Simulation summary

Crystal & Space group & System & Method & Remark & Volume [Å³/atom] & experiment \\
\hline
ordered Ga0.5Al0.5Te0.125Se0.875 & P3m1 & +1.5% biaxial strain parallel to (0001) & r2SCAN+D3(BJ) & - & 26 & - \\
CoNbGe & Pnma & - & PBEsol & - & 14 & - \\
LiAgSc2 & Cmcm & - & PET-OMat-S (machine-learned potential) & - & 20 & - \\
ordered Zr0.5Ti0.5SnSe & P4mm & at 1 GPa & PBEsol & - & 20 & - \\
ZnNi2 & Immm & - & r2SCAN-L & - & 11 & - \\
Re2Ba6N6O & R-3 & +0.8% biaxial strain parallel to (0001) & PBEsol & - & 22 & - \\
Cu3AgSe2 & C2/m & - & r2SCAN & - & 17 & - \\
PtTbC2 & Amm2 & - & PET-OMat-S (machine-learned potential) & - & 14 & - \\
KAsN2 & Fd-3m & - & LDA & - & 16 & - \\
Zn2BeMgSe4 & Ama2 & - & r2SCAN & - & 22 & - \\
ordered Ti1.5Hf1.5V & Immm & at 12 GPa & PBEsol & - & 16 & - \\
Zr3Hf2N4 & P-3m1 & -1.5% biaxial strain parallel to (0001) & SevenNet-l3i5 (machine-learned potential) & - & 13 & - \\
TiZnCu2S2Se2 & Ama2 & - & PET-OMat-S (machine-learned potential) & - & 21 & - \\
Al2RhNi & Fm-3m & - & AM05 & - & 13 & - \\
Pt2Nb & Fd-3m & - & r2SCAN-L & - & 17 & Pt2Nb (Immm): volume 15.60 Å³/atom (diffraction) \\
perovskite-type Rh3NdB & - & - & CHGNet 0.3.0 (machine-learned potential) & - & 16 & volume 14.92 Å³/atom (diffraction) \\
ScKSSe & R3m & - & MACE-MPA-0 (machine-learned potential) & - & 25 & - \\
Rb2K2AuBr2Cl & P2/m & - & HSE06 & - & 39 & - \\
URb2Br6 & Fm-3m & +1.5% biaxial strain parallel to (001) & r2SCAN & - & 38 & - \\
NbCsRb2O4 & Fmm2 & - & PBEsol & - & 24 & - \\
Ir3CrLa2P4 & P-4m2 & - & LAK & - & 18 & - \\
N & P63/mmc & -1% biaxial strain parallel to (0001) & r2SCAN+D3(BJ) & doubtful: two programs disagree under rev-vdW-DF2 & 20 & - \\
MoSrS3 & Pm-3m & at 1.5 GPa & PBEsol & - & 21 & - \\
V5Se2 & I4/mmm & - & HSE06+D3(BJ) & - & 14 & - \\